Benchmark for Eu3InP3 (Pnma)

Volume: expt.: 26.16 Å³/atom (140 K, diffraction) | calculated: r2SCAN+rVV10 25.26 Å³/atom
Density: expt.: 6.018 g/cm³ (orthorhombic, single crystal, X-ray density from lattice parameters) | calculated: r2SCAN+rVV10 6.23 g/cm³
Band gap: expt.: 0.5 eV (approximate, from Eg/2kT fit over 130-300 K, resistivity vs temperature) | calculated: r2SCAN+rVV10 0.00 eV; HSE06 0.17 eV